According to DFT (PBEsol), Cu₂MnSiS₄ in Pmn2₁ has a highest spin moment of any atom of 4.045 μ_B. Measurements on Cu2MnSiS4 (Pmn21) find an ordered moment of 4.1 μB (for Mn, give or take 0.1, at 2 K, by neutron diffraction, on a powder).
According to r²SCAN+D3(BJ), the neutral O interstitial in Cd₂GeSe₄ in I4̄ (35-atom supercell, referenced to the pure elements) has an E_f of -0.5 eV.
According to rev-vdW-DF2, a sheet of Ta5Se2 in I4/mmm (1 layer) has a ΔEf of -0.3 eV atom⁻¹.
According to DFT (PBEsol), Na2LaSbTe4 in P2/m (remark: doubtful) has an average electronic part of the relative permittivity of 10.78 and a mean long-wavelength refractive index of 3.284.
At the HSE06 hybrid DFT level, a neutral Au-site vacancy in Pd₂Au₃AgIn₃ in P6̄2m (supercell of 27 atoms) shows an average DOS within approximately ±0.4 eV of the Fermi level of 0.304 states/eV per atom.
At the DFT (PBEsol) level, AgSbS₂ (silver antimony disulfide) in Pnma shows an atomic volume of 23 Å3/atom. Measurements on AgSbS2 (C2/c) find a volume of 23.17 Å³/atom (diffraction).
At the DFT (PBEsol) level, Sb substituting for Ge (site 2 of 3) in Sn3Si4Ge7 in R3 (1 in 14) (remark: doubtful: the k-mesh, or the interpolation on it, may be too coarse) shows a substitution energy E_sub of 0.6 eV.
According to HISS, In₃AlP₂As₂ in Amm2 has a theoretical maximum bandgap in the neighbourhood of the Fermi energy of 1.788 eV and a theoretical energy of the lowest unoccupied state relative to the highest occupied state of 1.788 eV.
According to HSE06 hybrid DFT, Ge at the Cu position in Au₃Cu in Pm3̄m (1 of 8 replaced) has a substitution energy E_sub of 0.8 eV.
According to N12-SX, the (100) face of CaAlSiN₃ (calcium aluminum silicon nitride) in P2₁ (9.8 Å thick film) has a theoretical lowest direct bandgap of 3.290 eV. Measurements on bulk CaAlSiN3 (orthorhombic, Cmc21) find a band gap of 4.91 eV.
At the HSE12s level, the (11-20) surface of Ru2Co2NiAl5 in R-3m (8.2 Å film) (remark: doubtful: it includes the strain energy of another functional's geometry) shows a γ_surf of 2.5 J m⁻².
At the SOGGA level, a neutral Ti-site vacancy in Ag₂CuTiS₄ in I4̄2m (supercell of 40 atoms) (remark: doubtful: the average over energy may be far from the value at the Fermi level itself, and can even change the other way) shows an average DOS within approximately ±0.4 eV of the Fermi level of 0.601 states/eV per atom.
At the DFT (PBEsol) level, HfCo₄Ge₆ in I4̄2m (remark: without LO-TO splitting) shows a highest phonon wavenumber at q = 0 (without LO–TO splitting) of 340 cm^-1.
At the r²SCAN+rVV10 level, MnNiP in P4/nmm shows a ΔEf of -0.6 eV atom⁻¹.
According to vdW-DF3-opt2, Zn at the Mg position in Ca₂MgNi₂ in C2/m (1 of 7 replaced) has an average DOS within approximately ±0.4 eV of the Fermi level of 0.491 states/eV per atom.
According to HISS, a neutral Cu interstitial in TlMnVCl6 in P312 (27-atom cell) has a net spin magnetization integrated over the cell of 22 μ_B and a highest spin moment of any atom of 4.614 μ_B.
At the DFT-LDA level, In at the W position in WMo₃Se₇Te in P3m1 (1 of 4 replaced) (remark: doubtful) shows a net spin magnetization integrated over the cell of 0.076 μ_B and a highest spin moment of any atom of 0.013 μ_B.
At the r²SCAN+SOC level, Ba₅Sr₄ in I4/mmm shows an average DOS within approximately ±0.4 eV of the Fermi level of 1.419 states/eV per atom.
At the HSEsol level, BaLaNi₂As₂ (112̄0) in P3̄m1 (8.2 Å thick film) shows an average DOS within approximately ±0.2 eV of the Fermi level of 0.523 states/eV per atom.
According to r2SCAN meta-GGA, SrCaPd₂Ag₂ in Imm2 has an average DOS within approximately ±0.4 eV of the Fermi level of 0.326 states/eV per atom, an arithmetic mean of the Voigt and Reuss shear moduli of 28.86 GPa, a Hill Young's modulus EH of 76.88 GPa, an energy of mixing ΔE_mix (reference states: CaPdAg and SrPdAg, both in space group Imma) of 3.921 meV/atom, a Hill-averaged Poisson ratio of 0.332 and a longitudinal sound velocity vl (polycrystalline) of 3.950 km/s.
According to HSE12, the (11-20) surface of MgCdTe2 in R3m (6.9 Å film) has a theoretical lowest direct bandgap of 2.957 eV.
According to PBEsol+DMFT, NiCo₂Ge₂ in P6̄m2 (remark: not the ground state) has a largest long-lived d-shell local moment in the paramagnetic state of 0.472 μ_B and a maximum instantaneous local moment of a d shell of 1.482 μ_B.
At the HSE06 hybrid DFT level, the (10-10) surface of Y6RuGa2 in P-62m (13.4 Å film) shows a theoretical electronic band gap of 0.0 eV.
At the HSE06 hybrid DFT level, a neutral Zn-on-Cd antisite (site 2 of 2) in MgCd2Zn4S7 in Cm (28-atom cell, from the pure elements) (remark: doubtful: it includes the strain energy of another functional's geometry) shows an E_f of -0.4 eV.
At the r2SCAN meta-GGA level, Li at the Mg position (site 1 of 2) in Mg₃VO₄ in Cmmm (1 of 12 replaced) shows a unit-cell parameter a of 5.981 Å, a unit cell dimension b of 8.474 Å, a unit-cell parameter c of 2.955 Å, a mean dopant–neighbour distance over the 6 closest atoms of 2.142 Å and a per-atom volume change ΔV/V0 of -1.032 %.
At the PBEsol+D3(BJ) level, the (001) face of SrSeO₃ (strontium selenite) in P2₁/m (6.2 Å thick film) shows a CBM depth below vacuum of 1.1 eV.
At the r2SCAN meta-GGA level, Ga₂BN₂P (100) in Imm2 (4.8 Å thick film) shows an ionization potential (IP) of 5.4 eV.
According to HISS, the (100) surface of SrYSe2F in P4/nmm (10.1 Å film) (remark: doubtful: it includes the strain energy of another functional's geometry) has a γ_surf of 0.8 J m⁻².
According to r²SCAN+rVV10, the (010) surface of La2AgSi in P21/m (6.6 Å film) has a WF of 2.9 eV.
According to HSE06 hybrid DFT, Pt₅NiCu₄ (110) in P4/mmm (5.8 Å thick film) has a magnetization M of 0.2 μB/atom.
At the MS-PBEl level, Pd₃AuCu (001) in C2/c (4.5 Å thick film) shows a theoretical electronic band gap of 0.0 eV.
At the r²SCAN+D4 level, Ba₂In₃GaO₈ in R3̄m (remark: doubtful: it includes the strain energy of another functional's geometry) shows a ΔEf of -2.2 eV atom⁻¹.